DFT results

## hexagonal MoRu (P-6m2, hexagonal), +1.6% biaxial strain in the (0001) plane, other dimensions held
DFT-LDA results
remark: without LO-TO splitting
highest zone-center phonon frequency: 156 cm-1

## cubic LiMn₂S₄ (Fd-3m, cubic)
SevenNet-0 (machine-learned potential) results
volume: 17.1 Å³/atom

## HfZrO₃Te, two-dimensional structure
DFT (PBEsol) results
lattice constant a: 3.212 Å
lattice constant b: 3.981 Å
mean distance to the nearest neighbour: 2.167 Å
height between the outermost atoms: 5.710 Å
shortest distance from Zr to its first shell of neighbours: 2.097 Å
longest distance from Zr to its first shell of neighbours: 2.282 Å

## CsAgMgSe2 (P-4m2)
HSE06@PBE results
calculated band gap: 1.29 eV

## alpha-trisilicon tetranitride (P31c, trigonal), -3% biaxial strain in the (0001) plane
HSE06@PBE results
calculated smallest direct gap: 6.697 eV
measured: unstrained Si3N4 (P31c): optical gap 5.6 eV (powder, diffuse reflectance edge)

## monoclinic SnGeSe₄ (P2₁/c, monoclinic), -0.8% uniaxial strain along [010]
DFT-LDA results
remark: doubtful
density of states within about 0.4 eV of the Fermi level: 0.268 states/eV per atom

## rhombohedral GeSi₃ (R3m, rhombohedral)
rVV10 results
calculated band gap: 0.60 eV

## monoclinic Li₈SrCdB₄O₁₂ (P2/m, monoclinic)
DFT (PBE) results
volume: 10.6 Å³/atom